Ga2AuTi in P4/mmm by MS-PBEl -> volume 15.9 Å³ per atom
Ca4As2ClBr in P2/m by r²SCAN -> volume 27.5 Å³ per atom
NbHfLaO6 in P-31c by r²SCAN -> volume 14.3 Å³ per atom
Mo4W5 in P-3m1 by EAM (force field) -> volume 15.9 Å³ per atom
ordered In0.5Ga0.5N in I-42d, (001) biaxial strain, ε = -0.5% by PBEsol -> volume 13.2 Å³ per atom
Pb3La4GeO4 in I4mm by HSE12s+SOC -> volume 23.4 Å³ per atom
InPd3 in Pm-3m by AM05 -> volume 15.7 Å³ per atom
MgRh2Si in P4/mmm by MACE-MPA-0 (machine-learned potential) -> volume 13.8 Å³ per atom
rock-salt BAs by GFN1-xTB (tight binding) -> volume 11.5 Å³ per atom [observed: BAs (F-43m): volume = 13.63 Å³/atom (diffraction)]
MgCN2 in R-3m by r²SCAN -> volume 10.8 Å³ per atom
VBaSbO6 in P312 by MS1 -> volume 15.1 Å³ per atom
Sc4NO3 in Pm-3m by HSE06 -> volume 10.9 Å³ per atom
NbLa2KO6 in C2/m, (010) biaxial strain, ε = +1.5% by PBEsol -> volume 15.8 Å³ per atom
Mg2PbGeP4 in I-4 by MACE-MPA-0 (machine-learned potential) -> volume 24.7 Å³ per atom
ordered Pd2Ge0.5Si0.5 in P4/mmm by PBEsol -> volume 15.6 Å³ per atom
α-AlF3 in R-3c by r²SCAN -> volume 10.7 Å³ per atom [observed: volume = 10.90 Å³/atom (diffraction)]
Al5N2P3 in R3m, uniaxial strain ∥ [11-20]: -2.4% by PET-OMAD-S (machine-learned potential) -> volume 15.9 Å³ per atom
MoAs2 in C2/m, (001) biaxial strain, ε = +1.6% by HSE06 -> volume 16.9 Å³ per atom [observed: unstrained MoAs2 (C2): volume = 16.77 Å³/atom (diffraction)]
RuRb4O4 in C2/m by MACE-MPA-0 (machine-learned potential) -> volume 22.4 Å³ per atom
RhZr2Mg in P4mm, at 1.5 GPa by HSE06 -> volume 19.3 Å³ per atom
corderoite (Hg3S2Cl2) by PBEsol -> volume 25.6 Å³ per atom [observed: volume = 25.60 Å³/atom (diffraction)]
ordered In0.6Al0.4As0.2Sb0.8 in R3m, at 2 GPa by r²SCAN -> volume 30.3 Å³ per atom
Cs2AgGaCl6 in Fm-3m by r²SCAN -> volume 27.0 Å³ per atom
Sb2Te2Se in Immm by LDA -> volume 30.1 Å³ per atom [observed: Sb2Te2Se (R-3m): volume = 30.32 Å³/atom (302 K, diffraction)]
BaSrTe2 in P4/mmm by WC -> volume 39.2 Å³ per atom
smithsonite (ZnCO3), at 1.5 GPa by r²SCAN -> volume 9.2 Å³ per atom [observed: ZnCO3 (R-3c) at ambient pressure: volume = 9.39 Å³/atom (diffraction)]
delta-SnAu, uniaxial strain ∥ [11-20]: -0.5% by PBEsol (remark: doubtful: the k-mesh, or the interpolation on it, may be too coarse) -> volume 22.5 Å³ per atom [observed: unstrained SnAu (P63/mmc): volume = 22.35 Å³/atom (diffraction)]
NaN3 in R-3m by HSE06 -> volume 14.9 Å³ per atom
Al2CuNiPt2Ti2 in P-4m2, at 10 GPa by r²SCAN -> volume 13.4 Å³ per atom
AlNiTa in Imma by r²SCAN -> volume 13.8 Å³ per atom
Ti3Te2 in I4/mmm by optPBE-vdW -> volume 22.7 Å³ per atom
Al4ZnAs4S in R3m by r²SCAN -> volume 22.3 Å³ per atom